{"formula": "molybdenum trifluoride", "sg": "R-3c", "xc": "BLYP", "remark": "not the ground state", "formation energy [eV per atom]": -2.58}
{"formula": "Cd2AsBr", "sg": "I-42d", "xc": "r2SCAN-L", "formation energy [eV per atom]": -0.51}
{"formula": "AsSO3F", "sg": "P21/m", "xc": "DFT (LDA)", "formation energy [eV per atom]": -1.43}
{"formula": "ScAg", "sg": "Cmcm", "xc": "PET-OMAD-S (machine-learned potential)", "formation energy [eV per atom]": -0.25, "experiment": "ScAg (Pm-3m): formation enthalpy = -52.5 kJ/mol, or -0.272 eV/atom"}
{"formula": "ZnIn2SnN4", "sg": "I-42m", "xc": "DFT (r2SCAN)", "formation energy [eV per atom]": -0.07}
{"formula": "Ba2LuWO6", "sg": "C2/m", "xc": "MS-B86bl", "formation energy [eV per atom]": -2.73}
{"formula": "Al5As4Sb", "sg": "I-4", "xc": "MS0", "remark": "doubtful: it includes the strain energy of another functional's geometry", "formation energy [eV per atom]": -0.55}
{"formula": "ZrTiNbN3", "sg": "Imm2", "xc": "DFT (r2SCAN)", "formation energy [eV per atom]": -1.65}
{"formula": "TaZnRhAl", "sg": "F-43m", "xc": "DFT (r2SCAN)", "formation energy [eV per atom]": -0.37}
{"formula": "beta-tin nitride", "xc": "PBEsol+D3", "remark": "doubtful: it includes the strain energy of another functional's geometry", "formation energy [eV per atom]": 0.16}
{"formula": "Sc2Mn3Ir", "sg": "R-3m", "xc": "DFT (LDA)", "remark": "doubtful: it includes the strain energy of another functional's geometry", "formation energy [eV per atom]": -0.41}
{"formula": "niobium digermanide", "sg": "Fddd", "xc": "DFT (r2SCAN)", "formation energy [eV per atom]": -0.29, "experiment": "NbGe2 (P6222): formation enthalpy = -20.8 kcal/mol, or -0.301 eV/atom (298 K)"}
{"formula": "ordered ZrS1.25Se0.75", "sg": "Pm", "xc": "BEEF-vdW", "formation energy [eV per atom]": -1.52}
{"formula": "strontium hexafluorosilicate", "sg": "R-3", "xc": "DFT (r2SCAN)", "formation energy [eV per atom]": -3.78}
{"formula": "ZrTiNbAu", "sg": "P4mm", "xc": "PET-OMat-S (machine-learned potential)", "formation energy [eV per atom]": -0.28}
{"formula": "Hf3MoIr2", "sg": "Cmmm", "xc": "DFT (r2SCAN)", "formation energy [eV per atom]": -0.80}
{"formula": "Sr3AlPO3", "sg": "P63/mmc", "xc": "SevenNet-0 (machine-learned potential)", "formation energy [eV per atom]": -2.25}
{"formula": "HfCuAl5", "sg": "P4/mmm", "xc": "hybrid DFT (HSE06)", "remark": "doubtful: it includes the strain energy of another functional's geometry", "formation energy [eV per atom]": -0.24}
{"formula": "MoIrAl", "sg": "Imma", "xc": "rVV10", "remark": "doubtful: it includes the strain energy of another functional's geometry", "formation energy [eV per atom]": -0.33}
{"formula": "CdSn2Se2Te", "sg": "P3m1", "xc": "r2SCAN+SOC", "remark": "doubtful: it includes the strain energy of another functional's geometry", "formation energy [eV per atom]": -0.40}
{"formula": "Rb2InScS4", "sg": "P-3m1", "xc": "optB86b-vdW", "formation energy [eV per atom]": -1.48}
{"formula": "TiNbAl2", "sg": "Fm-3m", "xc": "SCAN", "remark": "doubtful: it includes the strain energy of another functional's geometry", "formation energy [eV per atom]": -0.19}
{"formula": "Zr5Ru", "sg": "Cmmm", "xc": "DFT (PBEsol)", "formation energy [eV per atom]": -0.19}
{"formula": "InAl4SbP4", "sg": "Cm", "xc": "DFT (PBEsol)", "formation energy [eV per atom]": -0.39}